Calculated properties

| compound | symmetry | case | theory | remark | result | experiment |
|---|---|---|---|---|---|---|
| Ag2CuSn | Pmn21 | at 4 GPa | GGA-PBEsol | - | longest Cu bond length in the first coordination shell 2.894 Å; volumetric change -3.329 % | - |
| Nb3WMo3 | R3m | +2% biaxial strain in the (0001) plane | PET-OMAD-S (machine-learned potential) | - | strain energy per atom 13.45 meV per atom; mean biaxial stress (tension positive) 6.355 GPa | - |
| SrV3O8 | P21/m | - | PBE+U | - | enthalpy of formation -2.6 eV per atom | - |
| Li2SrGeS4 | I-42m | -1.6% biaxial strain in the (001) plane | DFT-LDA | - | V/N 19 Å³/atom | unstrained Li2SrGeS4 (I-42m): volume = 20.73 Å³/atom (293 K, diffraction) |
| Ag3Cu2Cl5 | C2/m | (010)-plane biaxial strain: -1% | PBE+U | - | calculated smallest valence-to-conduction band gap at the same k-point 1.322 eV | - |
| KNaI2 | R-3m | - | PET-MAD-S 1.6 (machine-learned potential) | - | bulk modulus B0 15 GPa | - |
| La4Pd3O10 | I4/mmm | on the lattice of La4Ni3O10 | GGA-PBEsol | - | average DOS within approximately ±0.4 eV of the Fermi level 0.146 states/eV per atom | - |
| YScGaN3 | P3m1 | lattice fixed to that of YScInN3 | GGA-PBEsol | - | average ε∞ 10.07; long-wavelength refractive index n∞ averaged over polarisation directions 3.173; lowest Γ-point phonon frequency excluding acoustic modes (imaginary reported as negative) 18.99 cm^-1 | - |
| Sn2SSe | - | sheet | GGA-PBEsol | doubtful | average electron effective mass 0.16 mₑ | - |
| zirconium orthosilicate | F-43m | - | GGA-PBEsol | - | average electron effective mass 0.67 mₑ | - |
| cubic hafnia | - | - | GGA-PBE | - | average electron effective mass 0.85 mₑ | - |
| Na2LiGa3S3Se3 | P31c | - | PBE+D3 | - | hole effective mass (harmonic mean over directions) 0.462 mₑ | - |
| BiVBr6 | - | sheet, +3% uniaxial strain along a shortest lattice vector, other dimensions held | HSE | - | ionization energy 7.5 eV | - |
| AgLu2Ge2 | P4/mbm | - | GGA-PBEsol | - | bulk modulus B0 91 GPa | - |
| WO3 | Pm-3m | +1.6% biaxial strain in the (001) plane | PET-OMat-S (machine-learned potential) | - | strain energy per atom 13.61 meV per atom; mean biaxial stress (tension positive) 9.289 GPa | - |
| Cd2ZnSeTe2 | P3m1 | - | GGA-PBEsol | - | unit-cell parameter a 4.389 Å; c 21.63 Å; mass density 5.746 g/cc; average nearest-neighbor distance ⟨dNN⟩ 2.645 Å; shortest Cd–neighbor distance in the first coordination shell 2.630 Å; longest Cd bond length in the first coordination shell 2.809 Å | - |
| SnGeS2 | Pmn21 | - | PBE0@PBE | - | calculated smallest valence-to-conduction band gap at the same k-point 2.182 eV | - |
| ilmenite magnesium metastannate | - | pressure: 5 GPa | PET-OMat-S (machine-learned potential) | - | enthalpy with the R32 phase taken as zero -12.91 meV per atom | - |
| BaSrGa4Te8 | C2 | -0.75% [001] uniaxial strain | GGA-PBEsol | doubtful: the gap is so narrow that the bands may be crossed or inverted | calculated bandgap 0.1 eV | - |
| NaBi2 | Fd-3m | - | DFT-LDA | doubtful | average DOS within approximately ±0.2 eV of the Fermi level 0.636 states/eV per atom | - |
| Ta2NbN3 | P-6m2 | +0.8% [1-100] uniaxial strain | GGA-PBE | - | unit-cell parameter a 2.971 Å; c 8.675 Å; mass density 12.51 g/cc; average nearest-neighbor distance ⟨dNN⟩ 2.234 Å; shortest N–neighbor distance in the first coordination shell 2.231 Å; longest N bond length in the first coordination shell 2.249 Å | - |
| Ir2PtCuAl8 | C222 | - | GGA-PBEsol | - | unit-cell parameter a 5.234 Å; unit-cell edge length b 8.439 Å; c 8.429 Å; mass density 7.662 g/cc; average nearest-neighbor distance ⟨dNN⟩ 2.577 Å | - |
| MoSeTe | P63mc | - | DFT-LDA | - | V/N 22 Å³/atom | - |
| ordered GeS0.5Se1.5 | C2 | - | r²SCAN | - | enthalpy of formation -0.3 eV per atom | - |